r²SCAN+D3(BJ) predicts that CdGa₂SnO₆ in #164 (remark: without LO-TO splitting) has a top zone-centre optical mode of 803 cm-1. r2SCAN predicts that K2GeClBr3 in Immm (on the lattice of Rb2GeClBr3) (remark: without LO-TO splitting) has a top zone-centre optical mode of 121 cm-1. PBEsol predicts that VNi in P21/m (+0.8% uniaxial strain along [010]) (remark: without LO-TO splitting) has a top zone-centre optical mode of 298 cm-1. r2SCAN predicts that Rb₂CdI₃Cl in #71 (remark: without LO-TO splitting) has a top zone-centre optical mode of 205 cm-1. PBEsol gives NaAg2ScCl6 in R-3 (remark: without LO-TO splitting) a top zone-centre optical mode of 281 cm-1. HSE06 gives Fe₂Co₂PtNi in #123 (remark: without LO-TO splitting) a top zone-centre optical mode of 285 cm-1. SevenNet-l3i5 (machine-learned potential) gives cubic BaSi₂ (uniaxially strained by +1% along [001]) (remark: without LO-TO splitting) a top zone-centre optical mode of 234 cm-1. Measurements on BaSi2 (orthorhombic, Pnma) find a highest zone-centre phonon of 486 cm⁻¹ (film, Raman microscopy). PBEsol gives PbSb2O6-type CaSb₂O₆ (-4.5% biaxial strain parallel to (0001)) (remark: without LO-TO splitting) a top zone-centre optical mode of 672 cm-1. PET-OMat-S (machine-learned potential) gives In₆PAs₃Sb₂ in #115 (remark: without LO-TO splitting) a top zone-centre optical mode of 271 cm-1. PET-MAD-S 1.6 (machine-learned potential) gives AuCuCl6 in R-3 (remark: without LO-TO splitting) a top zone-centre optical mode of 297 cm-1. rVV10 predicts that HgPtCl₆ in #12 (uniaxially strained by -1.5% along [001]) (remark: without LO-TO splitting) has a top zone-centre optical mode of 311 cm-1. PBEsol predicts that SbTeS in #12 (lattice parameters set to BiTeS values) (remark: without LO-TO splitting) has a top zone-centre optical mode of 257 cm-1. LDA gives Ge7C in Amm2 (remark: without LO-TO splitting) a top zone-centre optical mode of 541 cm-1. r²SCAN+D3(BJ) predicts that HfSn3SSe7 in P3m1 (+1.2% biaxial strain in the (0001) plane) (remark: without LO-TO splitting) has a top zone-centre optical mode of 311 cm-1. EAM (force field) predicts that WPd₂ in #71 ((001) biaxial strain, ε∥ = +3%, ε⊥ = 0) (remark: without LO-TO splitting) has a top zone-centre optical mode of 157 cm-1. MEAM (force field) gives rock-salt TiC in Fm-3m (+2% uniaxial strain along [111], other dimensions held) (remark: without LO-TO splitting) a top zone-centre optical mode of 700 cm-1. PET-OMat-S (machine-learned potential) predicts that AgCuGa2O4 in P-6m2 (-3.6% biaxial strain in the (0001) plane, other dimensions held) (remark: without LO-TO splitting) has a top zone-centre optical mode of 742 cm-1. HSEsol gives PtGeSi in F-43m (remark: without LO-TO splitting) a top zone-centre optical mode of 261 cm-1. HSE06 gives Gd3RbK2S6 in C2/m (remark: without LO-TO splitting) a top zone-centre optical mode of 267 cm-1. PET-OMat-S (machine-learned potential) predicts that SrCu2F6 in P-31m (remark: without LO-TO splitting) has a top zone-centre optical mode of 409 cm-1. PET-MAD-S 1.6 (machine-learned potential) gives Cd₂Pb₂BiAs₃ in #5 (remark: without LO-TO splitting) a top zone-centre optical mode of 196 cm-1. r2SCAN predicts that LaHg₃Al in #107 (remark: without LO-TO splitting) has a top zone-centre optical mode of 295 cm-1. r2SCAN gives Na₂SrPbCl₆ in #146 (remark: without LO-TO splitting) a top zone-centre optical mode of 221 cm-1. PBEsol gives arsenopyrite-type IrN₂ (-2.4% biaxial strain parallel to (010)) (remark: without LO-TO splitting) a top zone-centre optical mode of 956 cm-1.